DFT results

crystal; symmetry; case; theory; remark; result; measured
CoGa₃ intermetallic; P4₂/mnm, No. 136; -; DFT-PBEsol; -; spin magnetic moment of Co 0.00 Bohr magnetons; -
CsCl-type LuPd; Pm3̄m, No. 221; -; optB88-vdW; -; a 3.429 angstrom; a = 3.422 Å (diffraction)
orthorhombic K₂SO₄; -; -; B3LYP; -; "a 7.567 angstrom; b lattice parameter 5.895 angstrom; cell length c 10.240 angstrom"; a = 7.429, b = 5.73, c = 10.01 Å (100 K, diffraction, on the paper's own axes)
bytízite (Cu₃SbSe₃); -; -; AM05; -; heat of formation -0.12 eV atom⁻¹; formation enthalpy = -164 kJ/mol (298 K, EMF)
argyrodite-type Ag₇AsS₆; -; -; LAK; -; heat of formation -0.24 eV atom⁻¹; formation enthalpy = -201 kJ/mol, or -0.149 eV per atom (by electromotive force measurements)
silver tin selenide Ag₈SnSe₆; Pmn2₁, No. 31; -; hybrid DFT (HSE06); it relaxed far from the starting structure; calculated band gap Eg 0.74 eV; optical gap = 0.83 eV (β', 295 K, absorption edge)
ZrSiO4; I41/amd; -; r2SCAN+D4; -; "a 6.610 angstrom; cell length c 5.981 angstrom"; a = 6.6, c = 5.98 Å (zircon, single crystal, high (undamaged) zircon)
zircon GdVO₄; -; -; r2SCANh; -; "elastic constant C33 323 GPa; elastic constant C44 47.4 GPa; elastic constant C66 14.8 GPa"; -
CoCO3; R-3c; -; hybrid DFT (HSE06); -; "a 4.660 angstrom; cell length c 14.995 angstrom"; a = 4.68 Å (cobaltocalcite)
LiInS2; Pna21; -; BLYP; -; volume per atom 24.6 Å³/atom; volume = 22.43 Å³/atom (diffraction)
rutile-type MnF₂; -; -; PBE0; -; volume per atom 13.2 Å³/atom; volume = 13.11 Å³/atom (diffraction)
rock salt CrN; -; -; r2SCAN+rVV10; -; heat of formation -0.93 eV atom⁻¹; formation enthalpy = -124 kJ/mol (cubic)
chromium phosphide CrP₄; C2/c, No. 15; -; rVV10; -; spin magnetic moment of Cr 0.54 Bohr magnetons; -
smithsonite (ZnCO₃); -; -; rev-vdW-DF2, Reuss's bound, as under hydrostatic pressure; -; bulk modulus B 119 GPa; bulk modulus = 124 GPa
BaY2ZnO5; Pnma; -; HSEsol; -; heat of formation -3.10 eV atom⁻¹; -
monoclinic WO₂; P2₁/c, No. 14; -; PBE0; -; heat of formation -1.89 eV atom⁻¹; formation enthalpy = -134 kcal/mol
columbite MnNb₂O₆; -; -; RPBE; -; volume per atom 12.3 Å³/atom; volume = 11.73 Å³/atom (diffraction)
cesium copper niobium selenide Cs₂CuNbSe₄; Fddd, No. 70; lattice parameters and atomic positions from r2SCAN+rVV10; G0W0 from PBE; -; calculated smallest valence-to-conduction band separation at the same k-point 3.16 eV; -
Hf3Ge2; P4/mbm; -; SCAN; -; volume per atom 18.3 Å³/atom; -
fcc Sr; -; -; BLYP; -; a 6.076 angstrom; a = 6.087 Å (cubic)
BaCrO4; Pnma; -; r2SCAN0; -; "G_iso 15.5 GPa; isotropic Young's modulus 42.6 GPa; isotropic Poisson ratio ν 0.374; elastic constant C11 94.7 GPa; elastic constant C12 49.5 GPa; elastic constant C13 40.0 GPa"; -
potassium tungsten oxide K₂WO₄; C2/m, No. 12; -; LAK; -; "a 12.321 angstrom; b lattice parameter 6.049 angstrom; cell length c 7.508 angstrom; β 115.80 °"; a = 12.39, b = 6.105, c = 7.56 Å (crystal structure determination, on the paper's own axes)
Cr3C2; Pnma; -; revTPSS; -; "G_iso 191 GPa; isotropic Young's modulus 483 GPa; isotropic Poisson ratio ν 0.267; elastic constant C11 527 GPa; elastic constant C12 238 GPa; elastic constant C13 244 GPa"; shear modulus = 182 GPa (polycrystal, ultrasonic interferometry), Young's modulus = 386 GPa (ceramic, 298 K, self-bonded sintered compact), Poisson's ratio = 0.28
potassium copper niobium sulfide K₂CuNbS₄; Fddd, No. 70; -; DFT (r2SCAN); -; heat of formation -1.25 eV atom⁻¹; -